Simulation summary

[PBE] hexagonal NaNbSeS (P-6m2), (11-20) surface plane, 6.8 Å thick: IP = 3.15 eV
[r2SCAN+D3(BJ)-ATM] orthorhombic Ru11Rh (Amm2), neutral missing Ru atom (site 8 of 8), 36-atom host supercell, Ru-rich regime (remark: doubtful: it includes the strain energy of another functional's geometry): defect formation energy = 3.14 eV
[PBEsol] monoclinic Ta2NbC3 (C2/m), P incorporated on the C sublattice (site 2 of 2), substituted fraction x = 1/15: D(E) averaged from about 0.4 eV below to about 0.4 eV above E_F = 0.344 states/eV per atom
[PBEsol] orthorhombic AuCuSn8 (C222) (remark: doubtful): D(E) averaged from about 0.2 eV below to about 0.2 eV above E_F = 0.458 states/eV per atom
[PBE] monoclinic zirconium oxide: lattice parameter a = 5.193 angstrom, unit-cell edge length b = 5.248 angstrom, c lattice constant = 5.381 angstrom, calculated density = 5.662 g/cm3, mean nearest-neighbor separation = 2.096 angstrom, conventional-cell β = 99.65 degrees [experiment: a = 5.145, b = 5.208 Å (monoclinic (baddeleyite), on the paper's own axes), density = 5850 kg/m³ (monoclinic baddeleyite, 298 K)]
[r2SCAN+rVV10] trigonal ordered Sn0.25Si0.25Ge0.5 (P3m1), Al incorporated on the Si sublattice (site 2 of 3), substituted fraction x = 1/9: calculated E_LUMO − E_HOMO = 0.000 eV
[LDA] Ag3In2 (R-3m) (remark: doubtful: it includes the strain energy of another functional's geometry): formation energy = 0.05 eV atom⁻¹
[PBE] rock-salt ytterbium(II) oxide (remark: doubtful): atomic volume = 14.0 Å^3/atom [experiment: volume = 14.35 Å³/atom (diffraction)]
[MACE-MPA-0+D3(BJ) (machine-learned potential)] tetragonal Y2BiSb3O8Br2 (I4mm): formation energy = -2.26 eV atom⁻¹
[AM05] tetragonal ordered InTe0.5Se0.5 (P4/mmm), (110) surface plane, 12.2 Å thick: D(E) averaged from about 0.2 eV below to about 0.2 eV above E_F = 0.416 states/eV per atom
[PBEsol] orthorhombic ordered Mg0.5Zn0.5O (Cmmm), neutral missing O atom (site 2 of 2), pure-element reservoirs, 32-atom supercell: defect formation energy = 4.81 eV
[PBE] Ti5Si3 (P63/mcm), Ge substituting for Si, 16.7% Ge: D(E) averaged from about 0.4 eV below to about 0.4 eV above E_F = 0.694 states/eV per atom
[LDA] trigonal SnGeSi (P3m1), neutral missing Ge atom (next to 4 Si), calculated in a cell of 24 atoms: D(E) averaged from about 0.4 eV below to about 0.4 eV above E_F = 0.204 states/eV per atom
[PBEsol] B2 TiZn (Pm-3m), (110) surface plane, 6.6 Å thick: E_surf = 2.10 J/m^2
[LDA] monoclinic AuCu3Sn4 (C2/m), (010) surface plane, 8.5 Å thick (remark: doubtful: it includes the strain energy of another functional's geometry): E_surf = 1.15 J/m^2
[PBEsol] GeMg2Se3 (P-3m1), (11-20) surface, 7.9 Å film: electron affinity χ = 3.59 eV
[SevenNet-l3i5+D3(BJ) (machine-learned potential)] wurtzite gallium(III) nitride, neutral N self-interstitial, 36-atom host supercell, N-rich regime: defect formation energy = 3.44 eV
[LDA] rhombohedral MoSTe (R3m), 2D form, 4L (remark: doubtful): electron work function = 6.03 eV
[r2SCAN] hexagonal BaCu (P63/mmc), (10-10) surface plane, 3.9 Å thick: E_surf = 0.63 J/m^2
[HSEsol] trigonal InGaAlAs3 (P3m1): calculated energy band gap = 0.91 eV
[rSCAN] Pd (Fm-3m), (001) surface, 15.5 Å film (remark: doubtful: it includes the strain energy of another functional's geometry): E_surf = 1.68 J/m^2 [experiment: Pd (fcc, Fm-3m): mean surface energy = 2.1 J/m²]
[PBEsol+D3] trigonal ordered HgS0.5Se0.5 (P3m1), (11-20) surface plane, 6.5 Å thick: calculated min. direct gap = 1.458 eV
[PET-OMAD-S (machine-learned potential)] rhombohedral ordered CsCl0.5Br0.5 (R-3m): min. optical phonon freq. at Γ (imag. as negative) = 46.37 1/cm
[PBE+D3] orthorhombic K3Cl2Br (Immm), (001) surface plane, 13.8 Å thick: calculated min. direct gap = 4.183 eV